Simulation summary

## high-temperature clinopyroxene LiCrSi$_{2}$O$_{6}$, neutral silicon-on-chromium antisite defect, simulation box of 40 atoms
r2SCAN+rVV10 results
cell spin magnetic moment: 10 μB
maximum local spin moment: 3.059 μB

## 2H-WS2 (P63/mmc), sheet, 3 layers
r2SCAN results
VBM depth below vacuum: 5.40 eV
measured: WS2 (R3m): ionisation energy = 5.74 eV (film, 1 layer)

## germanium(II) telluride, sheet
r2SCAN results
EA: 3.42 eV

## SrCaSi (strontium calcium silicide) (Pnma, #62), (010) facet, slab thickness = 9.8 Å
PBEsol results
EA: 2.56 eV

## MnCoF4 (Cmm2)
LAK results
maximum local spin moment: 4.617 μB

## CsRbPtCl$_{6}$ (cesium rubidium platinum chloride) (F$\bar{4}$3m, #216)
MACE-MPA-0 (machine-learned potential) results
polycrystalline shear modulus in the Voigt-Reuss-Hill approximation: 5.94 GPa
E$_{VRH}$: 14.69 GPa
highest Γ-point phonon frequency of the simulation cell: 320.9 1/cm
ν (Hill average): 0.238
polycrystalline longitudinal sound velocity: 2.205 km s⁻¹
polycrystalline shear wave velocity: 1.294 km s⁻¹

## ordered In$_{0.5}$Ga$_{0.5}$S$_{0.5}$Se$_{0.5}$ (P$\bar{6}$m2, #187), antimony replacing selenium, 1 in every 8 substituted
HSE06 results
remark: doubtful: the moment doesn't fit the electron count, so bands are partly filled on this k-mesh
calculated largest spacing between adjacent energy levels near the Fermi level: 0.611 eV
calculated E$_{gap}$ (HOMO-LUMO): 0.000 eV
cell spin magnetic moment: 0.500 μB
maximum local spin moment: 0.123 μB

## MnFe$_{2}$Si (manganese iron silicide) (Fm$\bar{3}$m, #225), (110) facet, slab thickness = 7.8 Å
PBEsol results
remark: doubtful
average nearest-neighbor distance: 2.357 angstrom
geometric slab thickness excluding atomic radii: 6.036 angstrom
minimum atomic pair distance r$_{min}$: 2.302 angstrom